Computed values

Q: What does DFT-r2SCAN give for Au6Sn2Bi3Sb [Amm2]?
A: The N(E) within ~0.4 eV of E_F is 0.416 states/eV per atom.

Task: estimate the DFT-PBEsol result for L12 Pd₃Fe (spins ferromagnetic).
Answer: N(E) within ~0.4 eV of E_F 1.043 states/eV per atom, DOS spin polarization near E_F -51.13 % and maximum spin magnetic moment on a single atom 3.244 μ_B
As measured, Pd3Fe (Pm-3m) has an ordered moment of 2.86 μB (for Fe, ordered alloy, neutron diffraction).

Task: estimate the DFT-PBEsol result for AlPd₃Mn₂ [P4mm] (no spin).
Answer: N(E) within ~0.4 eV of E_F 1.407 states/eV per atom

Task: estimate the DFT-r2SCAN result for Al₄Cu₂NiRh [Immm].
Answer: N(E) within ~0.4 eV of E_F 0.288 states/eV per atom and configurational energy (Amm2 ordering taken as zero) 3.601 meV atom⁻¹

Q: What does DFT (LDA) give for Au₄ScAs₂ [P4₂/mnm]?
A: The N(E) within ~0.4 eV of E_F is 0.393 states/eV per atom.

Task: estimate the MS0 result for U₃As₄ [I-43d].
Answer: N(E) within ~0.4 eV of E_F 1.685 states/eV per atom, DOS spin polarization near E_F 89.63 % and maximum spin magnetic moment on a single atom 1.948 μ_B
Experimentally, it has an ordered moment of 1.82 μB (for U, neutron diffraction).

Task: estimate the DFT-HSE06 result for VCrRh10 [Imm2].
Answer: N(E) within ~0.4 eV of E_F 0.825 states/eV per atom

Q: What does AM05 give for Al₃NiNb₂ [P6₃/mmc]?
A: The N(E) within ~0.4 eV of E_F is 0.504 states/eV per atom.